* tetragonal Pt₃Cu (110) [No. 123], 3.9 Å thick film: vdW-DF2 (remark: doubtful) mean density of states in a window of roughly ±0.2 eV centred on EF 1.694 states/eV per atom
* PbMn2O6 [P-31m], (11-20) surface, 4.9 Å film: PBEsol+DMFT (remark: not the ground state) theoretical bandgap 0.62 eV
* orthorhombic diantimony trioxide (001) [No. 56], 5.4 Å thick film: DFT-PBEsol IP 6.05 eV
* rhombohedral SbSe₂ [No. 166], two-dimensional structure, 4-layer stack: r2SCAN+D3(BJ) mean density of states in a window of roughly ±0.2 eV centred on EF 0.627 states/eV per atom
* tetragonal Sr₂Mg₃GaSn₄ [No. 115], neutral antisite gallium on the tin sublattice (site 2 of 3), 30-atom host supercell: LAK (remark: doubtful) mean density of states in a window of roughly ±0.4 eV centred on EF 0.267 states/eV per atom
* rhombohedral tin(IV) selenide [No. 166], two-dimensional structure, 2-layer stack: DFT-r2SCAN theoretical Eg^dir 1.273 eV [experiment: SnSe2 (phase not stated): smallest direct gap = 1.97 eV (single crystal, 77 K, allowed direct transitions, n-type, optical absorption)]
* monoclinic ordered Zr₀.₅Ti₀.₅O₂ [No. 13]: r2SCAN0 theoretical bandgap 5.82 eV [experiment: Zr0.5Ti0.5O2 (alloy, Pbcn): band gap = 3.65 eV (diffuse reflectance at room temperature)]
* rhombohedral Hf₂TiTe₆ [No. 148], neutral copper interstitial, 36-atom host supercell: rVV10 mean density of states in a window of roughly ±0.4 eV centred on EF 0.485 states/eV per atom
* orthorhombic Li₃ClI₂ (100) [No. 44], 8.6 Å thick film: DFT-HSE06 average nearest-neighbor distance ⟨dNN⟩ 2.445 Å, slab thickness d between the centres of the outermost atoms 6.985 Å, shortest nearest-neighbor distance 2.262 Å
* SnGe2Si5 [Amm2], Pb substituting for Sn, 1 in 4: mTASK theoretical max. energy gap near EF 0.325 eV, theoretical energy of the lowest unoccupied state relative to the highest occupied state 0.325 eV
* monoclinic FeCr₂Se₄ [No. 12]: DFT-HSE06 (remark: doubtful: it includes the strain energy of another functional's geometry) E_f -0.81 eV atom⁻¹
* rhombohedral YScAl₂N₄ (112̄0) [No. 160], 4.7 Å thick film: DFT-HSE06 theoretical Eg^dir 2.149 eV